Calculated properties

crystal  space group  case  expt.  method  result
SiBO$_{3}$Cl  Cc, no. 9  -  -  DD-RSH-CAM  calculated fundamental gap at the DD-RSH-CAM level 10.53 eV
ordered AlAs$_{0.8}$P$_{0.2}$  Cmc2$_{1}$, no. 36  -  -  r2SCAN meta-GGA  cell volume per atom 22.4 Å³ per atom
chalcopyrite zinc silicon arsenide  -  -  formation enthalpy -92.9 kJ/mol  HSE06+D3  formation energy per atom -0.24 eV per atom
VPt  P4/mmm  (112) surface  -  DFT (PBE)  E$_{surf}$ 2.51 J/m2
ThOSe (thorium oxyselenide)  P4/nmm, no. 129  (100)-oriented surface  -  PET-MAD  MLIP molecular adsorption energy of H$_{2}$O (MLIP-relaxed structures) -1.38 eV
InNaSe$_{2}$  R$\bar{3}$m, no. 166  -  volume 23.79 Å³/atom (diffraction)  r2SCAN meta-GGA  cell volume per atom 24.1 Å³ per atom
Re$_{3}$K$_{2}$Se$_{6}$  C2/c, no. 15  -  -  HSE06 hybrid DFT  calculated energy gap 1.95 eV
Si: silicon with 1 P added and 3 Si removed, in charge state −1, structure cf1706  -  -  -  r2SCAN meta-GGA  net change in energy since the start -0.85 eV
SmCaSi$_{2}$  Pmmn, no. 59  -  -  r2SCAN meta-GGA  volumetric mass density 4.38 g/cc; density of states at the Fermi energy 0.427 per eV per atom
Ga$_{2}$S$_{3}$ (gallium(III) sulfide)  Cmc2$_{1}$, no. 36  -  Ga2S3 (Cc): band gap 3.2 eV  HSE06 hybrid DFT  calculated lowest direct bandgap 2.72 eV
Mg(OH)Br (magnesium hydroxybromide)  Pnma, no. 62  -  -  r²SCAN+rVV10  calculated energy gap 4.42 eV
Re$_{2}$P  Pnma, no. 62  -  -  r2SCAN meta-GGA  net magnetic moment μ 0.00 μB per atom